DFT results

compound  symmetry  case  functional  remark  result  measured
BiGaO3  P4mm  -  r2SCAN+D4  -  volume 13 Å³ per atom  -
RbSc15O4  P63/mmc  -  r²SCAN  -  shear modulus 49 GPa; Young's modulus 119 GPa  -
hexagonal Nd(OH)3  -  -  HSE  4f levels left out  computed least direct gap 5.43 eV  -
Li18Cd11Sn9SbHS39  P1  -  r²SCAN  -  energy of formation -0.9 eV per atom  -
Mg3NiO4  Cm  -  r2SCANh  -  volume 12 Å³ per atom  -
MgBe3Te4  Pmn21  -  HSE  -  computed band gap 3.0 eV  -
3R-NbS2  R3m  (11-20) surface plane  r2SCAN+D4  -  surface energy 1.3 J/m²  -
Ca13Cd4O17  P4/mmm  ion: Cu, by: interstitial, directions: 1  a learned potential (on structures that it relaxed and DFT didn't)  -  migration barrier for interstitial Cu along the easiest path, by a learned potential 3.13 eV  -
gupeiite (Fe3Si)  -  (110) surface plane  RPBE  -  adsorption energy of C by RPBE 1.33 eV; adsorption energy of O by RPBE -0.62 eV; adsorption energy of C less that of O by RPBE 1.95 eV  -
SnNbS2  R-3m  -  r2SCAN+rVV10  -  density 5.44 g/cm³; energy above competing phases 124 meV/atom; cohesive energy 4.99 eV/atom; states at Fermi level 0.41 per eV per atom  SnNbS2 (P63/mmc): density = 5.51 g/cm³ (X-ray density, X-ray powder diffraction)
tetragonal BaCN2  -  -  HSE  -  computed least direct gap 4.02 eV; computed band gap with spin-orbit coupling 3.83 eV  -
MgTiSnO2(AsO4)2  P-1  -  r2SCAN+rVV10  -  electrons' distance to the next band at their edge 0.21 eV; holes' least distance to the next band, among the states near their edge 0.00 eV; hole mass in the lightest direction 13.49 mₑ; hole mass in the heaviest direction 36.64 mₑ; distance from the holes' edge to the other spin's 0.00 eV; holes' distance to the next band at their edge 0.07 eV  -
Tl2TiO5  Pnma  -  HSE  -  computed band gap 1.4 eV  -
Cd7(BO3)4  P21/c  -  r²SCAN  -  volume 13 Å³ per atom  -
Rb2Ti2O5  C2/m  -  HSE  -  computed least direct gap 5.15 eV; computed band gap with spin-orbit coupling 5.15 eV  -
Na2MoO4  Fd-3m  -  HSE  -  energy of formation -2.1 eV per atom  formation enthalpy = -1466 kJ/mol (powder, 298.15 K, solution calorimetry in NaOH solution)
Ag2CuAsSe4  I-4  -  the study of doping limits (r2SCAN+rVV10, against HSE06's band edges)  -  n-type doping limit below the conduction-band bottom 0.16 eV; p-type doping limit above the valence-band top -0.31 eV; lower doping limit -0.31 eV  -
Li4Zn3S5  R3m  -  HSE  -  computed least direct gap 3.38 eV  -
Rb2PbTiO4  R3m  -  r²SCAN  -  volume 23 Å³ per atom  -
RuPdSi2  P21  -  r²SCAN  -  volume 13 Å³ per atom  -
PbZn(BO3)2  P21/c  -  HSE  -  computed least direct gap 2.53 eV; computed band gap with spin-orbit coupling 2.55 eV  -
In2GaAlP4  I-4  -  r2SCAN+rVV10  -  bulk modulus 80 GPa  -
BaHg3ZnTe5  P212121  -  r2SCAN+rVV10  -  energy above competing phases 38 meV/atom  -
Bi2In3O5F5  P-1  -  r²SCAN  -  volume 14 Å³ per atom  -